Simulation summary

AM05 predicts that CsLaMoO5 (space group No. 129) (remark: doubtful: it includes the strain energy of another functional's geometry) has a formation energy from the elements of -2.53 eV atom⁻¹. DFT (LDA) predicts that MnCoSi (space group No. 194) has a formation energy from the elements of -0.42 eV atom⁻¹. SCAN predicts that TaSTe (space group No. 160) (remark: doubtful: it includes the strain energy of another functional's geometry) has a formation energy from the elements of -0.70 eV atom⁻¹. SevenNet-0 (machine-learned potential) predicts that Ni4CuSn5 (space group No. 83) has a formation energy from the elements of 0.03 eV atom⁻¹. DFT-PBE predicts that TlGaTeSe (space group Amm2) (remark: doubtful: it includes the strain energy of another functional's geometry) has a formation energy from the elements of -0.44 eV atom⁻¹. DFT (LDA) predicts that SrNbBiS6 (space group No. 149) has a formation energy from the elements of -0.83 eV atom⁻¹. SevenNet-l3i5 (machine-learned potential) gives BaCaZr2O6 (space group No. 6) a formation energy from the elements of -3.17 eV atom⁻¹. PET-OMat-S (machine-learned potential) predicts that OsBC (space group No. 187) has a formation energy from the elements of 0.84 eV atom⁻¹. DFT (LDA) gives Si2O3 (space group No. 63) a formation energy from the elements of -2.30 eV atom⁻¹. DFT (r2SCAN) gives WGeSi (space group No. 107) (remark: doubtful: it includes the strain energy of another functional's geometry) a formation energy from the elements of -0.06 eV atom⁻¹. DFT-PBE gives YLuSbBi (space group No. 160) a formation energy from the elements of -0.96 eV atom⁻¹. DFT-PBE predicts that HfSiO4 (space group No. 216) has a formation energy from the elements of -3.09 eV atom⁻¹. In experiments on HfSiO4 (I41/amd), the formation enthalpy is -2050 kJ/mol (powder, 298 K, drop solution calorimetry). PET-OMat-S (machine-learned potential) gives PtNiGe2 (space group No. 31) a formation energy from the elements of -0.36 eV atom⁻¹. DFT-PBE gives ScNbO4 (space group P-4m2) a formation energy from the elements of -2.92 eV atom⁻¹. DFT-PBE predicts that SnPbSi6 (space group No. 160) has a formation energy from the elements of 0.23 eV atom⁻¹. DFT-PBEsol predicts that Hf4PtSi3 (space group No. 6) (remark: doubtful: it includes the strain energy of another functional's geometry) has a formation energy from the elements of -0.89 eV atom⁻¹. DFT-PBE gives NdCo2Pb2 (space group P4/nmm) a formation energy from the elements of 0.05 eV atom⁻¹. SevenNet-l3i5 (machine-learned potential) gives Cu6PdSn (space group P4/mmm) a formation energy from the elements of -0.03 eV atom⁻¹. DFT-PBE gives Cu3Au-type MnZn3 (remark: not the ground state) a formation energy from the elements of -0.02 eV atom⁻¹. vdW-DF-cx gives Na2SnHfO4 (space group No. 8) a formation energy from the elements of -2.07 eV atom⁻¹. DFT-PBE predicts that Sr2InTaO6 (space group No. 123) has a formation energy from the elements of -2.57 eV atom⁻¹. MACE-MPA-0 (machine-learned potential) predicts that Pb2SeTe (space group R-3m) has a formation energy from the elements of -0.50 eV atom⁻¹. PBE+U predicts that NaMn2F7 (space group No. 65) has a formation energy from the elements of -2.73 eV atom⁻¹. r2SCAN+rVV10 gives Sr2Bi2Se5 (space group No. 164) (remark: doubtful: it includes the strain energy of another functional's geometry) a formation energy from the elements of -1.27 eV atom⁻¹.